Computed values

crystal  symmetry  theory  result  observed
cubic Ni  Fm-3m  DFT (PBEsol)  c$_{12}$ 185.5 GPa; c$_{44}$ 150.7 GPa; largest atomic spin magnetic moment 0.676 Bohr magnetons  C12 150 GPa (fcc, single crystal, 300 K), C44 125 GPa (single crystal, 300 K), ordered moment 0.62 μB (for Ni, neutron scattering)
fcc Co  -  DFT-LDA  c$_{12}$ 218.6 GPa; c$_{44}$ 180.8 GPa; largest atomic spin magnetic moment 1.546 Bohr magnetons; Poisson's ratio ν$_H$ in the Hill approximation 0.295; isotropic aggregate V$_P$ 6.735 km s⁻¹; polycrystalline transverse sound velocity 3.631 km s⁻¹  C12 160 GPa (298 K), C44 92 GPa (298 K), Poisson's ratio 0.337 (β (fcc), 298 K); Co (P63/mmc): transverse speed of sound 3000 m/s; Co (cubic close-packed (fcc), nanocrystalline, Fm-3m): ordered moment 1.8 μB (film, 21.6 nm, for Co, 300 K, SQUID magnetometry); Co (hcp, P63/mmc): longitudinal speed of sound 5798 m/s (polycrystal)
Fe  Fm-3m  DFT (PBEsol)  c$_{12}$ 222.8 GPa; c$_{44}$ 261.6 GPa  -